Task: estimate the EAM (force field) result for Fe3PtCo2 (space group Cmmm).
Answer: atomic volume 11.7 Å³/atom

Task: estimate the PET-OMAD-S+D3(BJ) (machine-learned potential) result for MgGaAlSeS2Te (space group P1).
Answer: atomic volume 23.7 Å³/atom

Task: estimate the HSE06 result for Pb$_7$S$_5$Se$_2$ (space group R$\bar{3}$m).
Answer: atomic volume 27.4 Å³/atom

Q: What does HISS+SOC give for Pb$_3$SeSnTe$_3$ (space group P4/mmm) (+3% isotropic strain within the (001) plane)?
A: The atomic volume is 34.0 Å³/atom.

Q: What does r²SCAN+D3(BJ) give for Br$_6$CsMgSb (space group P312)?
A: The atomic volume is 38.9 Å³/atom.

Task: estimate the SevenNet-l3i5 (machine-learned potential) result for C$_4$Nb$_2$SiTi (space group P3m1).
Answer: atomic volume 13.0 Å³/atom

Q: What does PET-MAD-S 1.6 (machine-learned potential) give for AuBeLiZr (space group F$\bar{4}$3m)?
A: The atomic volume is 15.4 Å³/atom.

Q: What does mBEEF give for B$_2$LaRuZn (space group I$\bar{4}$m2)?
A: The atomic volume is 14.8 Å³/atom.

Q: What does PET-OMat-S (machine-learned potential) give for ordered MgGe$_{0.5}$Si$_{0.5}$As$_2$ (space group I$\bar{4}$)?
A: The atomic volume is 24.9 Å³/atom.

Task: estimate the rVV10 result for CSc$_2$Sn$_2$Y$_2$ (space group I4/mmm).
Answer: atomic volume 23.5 Å³/atom

Q: What does r²SCAN+SOC give for GePt$_5$ (space group P$\bar{1}$)?
A: The atomic volume is 15.3 Å³/atom.

Task: estimate the optB88-vdW result for Sr2SnSiGe (space group Pm).
Answer: atomic volume 28.7 Å³/atom

Task: estimate the HSE12s result for WAlB4 (space group P6/mmm).
Answer: atomic volume 8.5 Å³/atom

Task: estimate the rev-vdW-DF2 result for hexagonal boron nitride.
Answer: atomic volume 8.9 Å³/atom
Experiment gives it a volume of 9.04 Å³/atom (diffraction).

Task: estimate the r2SCAN result for C$_7$PbSi$_6$ (space group R3m).
Answer: atomic volume 11.3 Å³/atom

Task: estimate the r2SCAN result for FeGeRhRu (space group F$\bar{4}$3m).
Answer: atomic volume 13.4 Å³/atom